- Fr4HfTe4 [I-42m]: hybrid DFT (HSE06) calculated smallest direct gap 2.973 eV, hole mass (harmonic mean over directions) 1.507 m_e
- ZrPbO4 [I41/a], (110) surface, 3.7 Å film: hybrid DFT (HSE06) calculated smallest direct gap 2.459 eV
- Ga2Si2Sr(11-20) [P-3m1], 4.2 Å film: MS-PBEl calculated smallest direct gap 0.886 eV
- AgBrH3N(010) [P2_1/m], 14.8 Å film: DFT (PBEsol) calculated smallest direct gap 2.424 eV
- SrHgO2, (11-20) film, about 12 Å thick, with Cd for the outermost Hg: HSEsol calculated smallest direct gap 3.752 eV
- BiClF2 [Cmcm]: HSEsol calculated smallest direct gap 4.543 eV
- Ag2S2SnTe(100) [Cmc2_1], 12.3 Å film: hybrid DFT (HSE06) calculated smallest direct gap 1.990 eV
- HfO8SiSn2(001) [Immm], 10.0 Å film: hybrid DFT (HSE06) calculated smallest direct gap 3.186 eV
- Pb3Se3SnTe(110) [P4mm], 9.4 Å film: HISS calculated smallest direct gap 0.648 eV
- AsGaInN(11-20) [R3m], 5.6 Å film: r²SCAN+D3(BJ) calculated smallest direct gap 0.782 eV
- HgTe2Zn(100) [Pmn2_1], 8.9 Å film: HISS+SOC calculated smallest direct gap 1.941 eV
- CdS2Se3Zn4 [R3m]: HISS calculated smallest direct gap 2.747 eV
- C3Mg2(010) [C2/m], 9.3 Å film: DFT (r2SCAN) calculated smallest direct gap 2.259 eV
- Al3As3GaSb(11-20) [P3m1], 10.2 Å film: DFT (r2SCAN) calculated smallest direct gap 1.509 eV
- YNbN2O [Pmc21], (010) surface, 18.5 Å film: hybrid DFT (HSE06) calculated smallest direct gap 3.284 eV
- Be2MgN2(10-11) [P-3m1], 9.1 Å film: hybrid DFT (HSE06) calculated smallest direct gap 3.719 eV
- CaCdI4 [C2/m], two-dimensional crystal, 2 layers: DFT (LDA) calculated smallest direct gap 2.349 eV
- Ge4SSe2Te [Pm], two-dimensional crystal, 1 layer: GW (G0W0@r²SCAN) calculated smallest direct gap 2.378 eV
- Cd5S4Se(100) [I-4], 4.6 Å film: hybrid DFT (HSE06) calculated smallest direct gap 2.688 eV
- GeP [R3m], two-dimensional crystal, 3 layers: HSE12 calculated smallest direct gap 2.506 eV; vs experiment: bulk GeP (C2/m): band gap 0.9 eV
- hexagonal BiK3(0001) [P6_3/mmc], 10.9 Å film: MS1 calculated smallest direct gap 0.513 eV
- CdGeS4Tl2 [I-42m]: MGGAC calculated smallest direct gap 1.390 eV
- As2F12Zn [P-1]: rVV10 calculated smallest direct gap 3.871 eV
- O8P2W [P-3m1]: HSEsol calculated smallest direct gap 3.073 eV
- Cd3S2Se [Cc]: TM calculated smallest direct gap 1.096 eV
- CdPb2S3(001) [Immm], 12.1 Å film: DFT (LDA) calculated smallest direct gap 1.316 eV
- ilmenite-type O3SnTi: optPBE-vdW calculated smallest direct gap 1.746 eV
- Ge2HfTiO6 [R3m], (11-20) surface, 8.4 Å film: hybrid DFT (HSE06) calculated smallest direct gap 2.339 eV
- Al3InP2Sb2(11-20) [P3m1], 6.3 Å film: DFT (r2SCAN) calculated smallest direct gap 0.956 eV
- Ag2GeHgS3Se(010) [Cm], 11.9 Å film: hybrid DFT (HSE06) calculated smallest direct gap 1.822 eV
- PtSe4Zr [C2/m], two-dimensional crystal, 2 layers: HSE06+D3 calculated smallest direct gap 1.236 eV
- HfMg2O4(100) [C2/m], 10.6 Å film: mTASK (remark: doubtful: the result may have an error that comes from the set-up or the analysis) calculated smallest direct gap 6.377 eV